Crystal	Symmetry	Case	Method	Remark	Result	measured
NiAl	-	(110) film, about 8 Å thick	GGA-PBEsol	-	WF 4.79 eV	-
monoclinic MgCd₄STe₄	Cm, #8	-	r²SCAN	-	direction-averaged hole mass mh (harmonic mean) 0.290 m_e	-
rhombohedral Hf₃O	R-3c, #167	F atom occupying an O lattice site (F_O), 1 in 8	r²SCAN	-	energy of substitution 2.22 eV	-
VPBr	P63mc	sheet, 1 layer	LDA	doubtful: it includes the strain energy of another functional's geometry	formation energy from the elements -0.49 eV per atom	-
tetragonal niobium(IV) oxide	I4₁/a, #88	Ta atom occupying a Nb lattice site (Ta_Nb), 1 in 8	GGA-PBEsol	-	theoretical largest Eg near the Fermi energy 1.543 eV; theoretical occupied-unoccupied gap 0.000 eV	NbO2 (distorted rutile, body-centred tetragonal, I41/a): band gap = 0.88 eV (film, resistance versus temperature)
hexagonal titanium disulphide	P6₃/mmc, #194	-	rVV10	-	theoretical VBM–CBM gap 0.00 eV	TiS2 (P-3m1): band gap = 0.3 eV (give or take 0.1, an indirect gap, at an unstated temperature, by angle-resolved photoemission, on a nearly stoichiometric sample)
monoclinic W₂Mo₂S₇Se	Pm, #6	free-standing 2D crystal, 2 layers	r²SCAN	doubtful	ionization potential 5.19 eV	-
TaNb3	Fm-3m	(110) surface, 9.3 Å film	LDA	-	density of states N(E) averaged over approximately EF ± 0.2 eV 1.292 states/eV per atom	-
orthorhombic ZrTi₂N₃ (010) surface	Immm, #71	8.7 Å film	GGA-PBE	-	theoretical VBM–CBM gap 0.00 eV	-
monoclinic InAl₅N₆	Cm, #8	O atom occupying a N lattice site (O_N) (site 1 of 6), 1 in 18	r²SCAN	-	theoretical largest Eg near the Fermi energy 2.786 eV; theoretical occupied-unoccupied gap 0.000 eV	-
trigonal Pt₂Pd₂Te₇S	P3m1, #156	far pair	PW91	-	density of states N(E) averaged over approximately EF ± 0.4 eV 0.434 states/eV per atom	-
trigonal CuZnS₂ (11-20) surface	P3m1, #156	7.3 Å film	PBE+D4	-	density of states N(E) averaged over approximately EF ± 0.2 eV 0.484 states/eV per atom	-
orthorhombic ordered GaP₀.₂₅As₀.₇₅	Pmm2, #25	neutral interstitial Ga (Gaᵢ), 32-atom cell, from the pure elements	r²SCAN	doubtful: it includes the strain energy of another functional's geometry	E_form 3.73 eV	-
Ga3AlN3As	P3m1	-	GGA-PBEsol	-	density of states N(E) averaged over approximately EF ± 0.4 eV 0.154 states/eV per atom	-
tetragonal HfNbCN	P4/mmm, #123	-	GGA-PBE	-	volume per atom 11.6 A^3/atom	-
trigonal Si₃CGe₂ (11-20) surface	P3m1, #156	7.3 Å film	GGA-PBE	doubtful: it includes the strain energy of another functional's geometry	surface formation energy 0.55 J m⁻²	-
Sn₃GeS₄Se₄	-	free-standing 2D crystal	LDA	doubtful	ionization potential 6.37 eV	-
monoclinic ordered Pt₃Si₁.₅Ge₀.₅	C2/m, #12	-	RPBE	doubtful: it includes the strain energy of another functional's geometry	mixing enthalpy with respect to Cmcm Pt₃Ge₂ and Cmcm Pt₃Si₂ -3.506 meV per atom	-
orthorhombic BaSbBr (010) surface	Fdd2, #43	12.8 Å film	PW91	-	surface formation energy 0.29 J m⁻²	-
trigonal ordered Ge₀.₆₂₅Sn₀.₃₇₅	P3m1, #156	In atom occupying a Sn lattice site (In_Sn) (site 3 of 3), 16.7% In	GGA-PBE	-	a 4.286 Å; c 14.26 Å; mean dopant-site bond length (CN = 4) 2.722 Å; relative change in volume per atom -0.084 %	-
orthorhombic ordered Ge₀.₅Si₀.₅O₂	C222₁, #20	neutral O vacancy defect (Vac_O) (site 1 of 2), 24-atom cell	mBJ	-	theoretical largest Eg near the Fermi energy 7.075 eV; theoretical occupied-unoccupied gap 7.075 eV	-
monoclinic Mg₃Zn₃GaAl₃O₁₂	Cm, #8	-	MACE-MPA-0 (machine-learned potential)	-	shear sound speed (polycrystalline) 3.477 km s⁻¹; θD^el 523.1 K	-
rokühnite (H₄FeO₂Cl₂)	-	(110)-oriented surface, 5.8 Å film	GGA-PBE	-	largest local magnetic moment (spin contribution) 3.568 μ_B	-
tetragonal ordered Hf₀.₈Ti₀.₂N	I4/mmm, #139	-	r²SCAN	-	density of states N(E) averaged over approximately EF ± 0.4 eV 0.332 states/eV per atom	-
orthorhombic FeNiB₂ (010) surface	Amm2, #38	4.4 Å film	GGA-PBE	-	density of states N(E) averaged over approximately EF ± 0.2 eV 0.762 states/eV per atom; spin polarization P close to the Fermi level -23.11 %; largest local magnetic moment (spin contribution) 2.129 μ_B	-
Hf2ZrTiO8	I-4	neutral Ti vacancy, 48-atom cell	GGA-PBEsol	-	M_tot per cell 4 μ_B; largest local magnetic moment (spin contribution) 0.584 μ_B	-
monoclinic AuIn₄	C2/m, #12	-	PET-OMat-S (machine-learned potential)	-	bulk modulus B 36 GPa	-
FeCoPtNi	Pmm2	(110) surface, 4.2 Å film	GGA-PBEsol	-	net magnetic moment μ 1.45 μB/atom	-
monoclinic mercury indium selenide	C2, #5	-	GGA-PBE	-	direction-averaged hole mass mh (harmonic mean) 0.235 m_e	-
rhombohedral Ti₃SnO₈	R-3, #148	-	HSE03	-	theoretical VBM–CBM gap 2.76 eV	-
monoclinic HfTaSe₃Te	Pm, #6	neutral Hf vacancy defect (Vac_Hf) (next to 3 Se and 3 Te), 24-atom cell	r²SCAN+D3(BJ)-ATM	-	density of states N(E) averaged over approximately EF ± 0.4 eV 0.351 states/eV per atom	-
rhombohedral ordered AlAs₀.₅Sb₀.₅ (11-20) surface	R3m, #160	6.3 Å film	GGA-PBEsol	-	ionization potential 5.00 eV	-